B2PSb (space group R3m), -3% uniaxial strain along [0001] by GGA-PBEsol -> theoretical minimum direct band gap 1.451 eV
KNaTe (space group P4/nmm) by GGA-PBEsol -> elastic tensor component C33 29.60 GPa, elastic tensor component C44 9.33 GPa, Poisson's ratio (Hill) 0.269, vL (polycrystal) 3.177 km/s, transverse sound velocity vt of the polycrystalline aggregate 1.787 km/s, Debye temperature from elastic wave velocities 182.3 K
NiRu (space group R-3m) by GGA-PBE -> DOS within ~0.2 eV of EF 1.310 states/eV per atom, average vF 3.705 10⁵ m/s, intraband plasma frequency ωp (isotropic average) 7.546 eV, intraband plasma energy for polarisation parallel to the basal plane 7.892 eV, Drude plasma energy ħω_p along the c axis 6.802 eV, bulk resistivity × MFP, directional mean 4.617 10⁻¹⁶ Ω m²
Li2PdO2 (space group Immm), -2.25% uniaxial strain along [010] by GGA-PBE -> atomic volume 10.7 Å^3/atom; vs measured: unstrained Li2PdO2 (Immm): volume = 10.41 Å³/atom (diffraction)
zinc-blende GaP (space group F-43m), on the lattice of AlP by GGA-PBEsol -> effective mass of electrons 0.32 m_0; vs measured: unstrained GaP (zincblende, F-43m): electron mass = 0.35 m_e
AlB2As3 (space group I-4m2) by PW91 -> Debye temperature from elastic wave velocities 524.2 K
body-centered cubic elemental sodium, at 2 GPa by GGA-PBEsol -> atomic volume 30.3 Å^3/atom; vs measured: Na (Im-3m) at ambient pressure: volume = 37.98 Å³/atom (78 K, diffraction)
K4CdP2 (space group R-3m) by r²SCAN -> theoretical electronic band gap 1.17 eV